First-principles data

According to HSEsol, dilithium tetrafluoroberyllate (space group I-42m, #121) has a theoretical minimum direct band gap of 10.50 eV, a ρ of 2.21 g/cm³ and a decomposition energy ΔE$_{d}$ (compound minus competing phases) of 17 meV/atom. At the r2SCAN+U level, KCrWF$_{7}$ (space group Cm, #8) shows a heat of formation of -2.77 eV/atom. At the PET-OMat, by heating in classical dynamics level, FeTlO2 (space group Ima2) (temperature: 800) shows a first structural phase transition temperature (change in average-structure symmetry, MD with a universal MLIP) of 100 K. At the r2SCAN+U level, Li$_{3}$Cr$_{2}$O$_{5}$ (space group P1, #1) shows a ρ of 4.02 g/cm³ and a decomposition energy ΔE$_{d}$ (compound minus competing phases) of 26 meV/atom. At the HSE06 hybrid DFT level, Rb$_{3}$I$_{2}$ (space group R32, #155) shows a theoretical energy band gap of 0.08 eV. According to r2SCAN+rVV10, Dy$_{3}$MgC (space group Pm-3m, #221) (remark: 4f moments left out) has a net magnetization of 0.22 μB per atom. At the DFT (PBE) level, BaSr(O$_{2}$)$_{3}$ (space group Pm-3, #200) shows a theoretical energy band gap of 0.00 eV. According to r2SCAN meta-GGA, U2BC (space group P21/m) has a theoretical energy band gap of 0.00 eV. At the r2SCAN+rVV10 level, BaCrSi$_{2}$O$_{6}$ (space group I4/mmm, #139) shows a ρ of 4.06 g/cm³, a decomposition energy ΔE$_{d}$ (compound minus competing phases) of 12 meV/atom and an E$_{coh}$ of 6.24 eV/atom. At the r2SCAN meta-GGA level, KMo$_{2}$Cl$_{5}$F$_{2}$ (space group C2, #5) shows a maximal altermagnetic spin-splitting energy of 0.10 eV, an avg. altermagnetic splitting ΔE$_{avg}$ of 0.018 eV and a stabilization energy of the best altermagnetic state over the best non-altermagnetic state of 0.4 meV per magnetic atom. According to r2SCAN meta-GGA, V$_{3}$PdC (space group Pm-3m, #221) has a V/N of 12.5 Å^3/atom. At the r2SCAN+U level, VReCl$_{6}$ (space group P312, #149) shows a maximum on-site magnetic moment of 2.40 Bohr magnetons, a magnetic polarization J of 0.00 T and an energy advantage of parallel spin alignment over the best alternative arrangement of -44 meV per magnetic atom. According to DFT (PBE), D0a MoNi$_{3}$ has a heat of formation of -0.10 eV/atom. According to r2SCAN meta-GGA, BaThSe3 (space group Pnma) (species: Se, start: crystal) (remark: the crystal is unstable) has an energy to release solid Se of 2.84 eV per Se atom. According to r2SCAN meta-GGA, Tl2Mn3Se4 (space group Ibam) has a net magnetization of 0.00 μB per atom. At the r2SCAN meta-GGA level, TiBe2Si2 (space group P4/mmm) shows a net magnetization of 0.00 μB per atom. According to r2SCAN meta-GGA, calcium ferrite-type MgAl2O4 (space group Pnma) has a V/N of 8.6 Å^3/atom. In experiments on MgAl2O4 (Fd-3m), the volume is 9.42 Å³/atom (diffraction). According to r2SCAN meta-GGA, uranium(IV) oxide (space group Cmce, #64) has a V/N of 13.6 Å^3/atom. As measured, UO2 (Fm-3m) has a volume of 13.63 Å³/atom (diffraction). At the r2SCAN meta-GGA level, MgGa$_{2}$GeN$_{4}$ (space group I-42m, #121) shows a heat of formation of -0.67 eV/atom. At the r2SCAN+U level, MnTiVO$_{4}$ (space group P4$_{1}$22, #91) shows a heat of formation of -2.67 eV/atom. According to r2SCAN meta-GGA, RbGd$_{2}$Cl$_{7}$ (space group Cmmm, #65) has a V/N of 31.3 Å^3/atom. According to DFT (PBE), SrSiB$_{2}$O$_{6}$ (space group Cc, #9) has a ρ of 3.54 g/cm³, a decomposition energy ΔE$_{d}$ (compound minus competing phases) of 89 meV/atom and an E$_{coh}$ of 6.40 eV/atom. At the r2SCAN meta-GGA level, Er$_{2}$AlGe$_{2}$ (space group Immm, #71) shows a V/N of 20.6 Å^3/atom. According to r2SCAN meta-GGA, Li$_{2}$AuSb (space group F-43m, #216) has a heat of formation of -0.58 eV/atom.